First-principles data

With r2SCAN, we obtain for FePt (space group R-3m) a volume of 14.0 Å³ per atom. In experiments on FePt (P4/mmm), the volume is 13.80 Å³/atom (diffraction).